Simulation summary

crystal, symmetry, method, MLIP atomic volume at room temperature with phonon contributions [Å³ per atom], lab value
AlZr4N2, Cmcm, "a learned potential, at 300 K with vibrations, on a structure that the potential relaxed and DFT didn't", 15.72, -
corundum-type Nb2Mg4O9, -, "a learned potential, at 300 K with vibrations, on a structure that the potential relaxed and DFT didn't", 10.78, volume 10.79 Å³/atom (diffraction)
Sc5SiS4, I4/m, "a learned potential, at 300 K with vibrations, on a structure that the potential relaxed and DFT didn't", 18.15, -
Nb2C, P-3m1, "a learned potential, at 300 K with vibrations, on a structure that the potential relaxed and DFT didn't", 13.97, -
Ru2ZrSc, Fm-3m, "a learned potential, at 300 K with vibrations, on a structure that the potential relaxed and DFT didn't", 16.67, -
ScTi4S8, R-3m, "a learned potential, at 300 K with vibrations, on a structure that the potential relaxed and DFT didn't", 18.73, -
Cr2V3B6, Cmmm, "a learned potential, at 300 K with vibrations, on a structure that the potential relaxed and DFT didn't", 8.50, -